Ni2GeSi in Pmc21, -3% biaxial strain in the (001) plane / DFT-PBEsol / volume per atom: 12 Å3/atom
Ca2In2O5 in Ima2 / SevenNet-0 (machine-learned potential) / volume per atom: 15 Å3/atom
antifluorite K2ReBr6 in Fm-3m, +2.4% biaxial strain in the (001) plane / CHGNet 0.3.0 (machine-learned potential) (remark: not the ground state) / volume per atom: 33 Å3/atom [experiment: unstrained K2ReBr6 (Fm-3m): volume = 31.65 Å³/atom (diffraction)]
ordered KCl0.75Br0.25 in Pmmm, +2.4% biaxial strain in the (010) plane / PET-MAD-S 1.6 (machine-learned potential) / volume per atom: 29 Å3/atom
Na5LiS6 in Amm2, +2.4% biaxial strain in the (010) plane / PET-MAD-S 1.6 (machine-learned potential) / volume per atom: 22 Å3/atom
SrTiO3 in P4mm / AM05 / volume per atom: 12 Å3/atom [experiment: SrTiO3 (Pm-3m): volume = 11.85 Å³/atom (diffraction)]
ordered ZnSe0.5Te0.5 in P3m1 / revPBE / volume per atom: 27 Å3/atom
NaFeAs3O9 in P-6c2 / PBE+U / volume per atom: 15 Å3/atom